Simulation summary

DFT (PBEsol) gives Mn$_2$SiO$_4$ [Pnma, no. 62] an atomic volume of 11.3 Å^3/atom. Experiment gives it a volume of 11.61 Å³/atom (diffraction).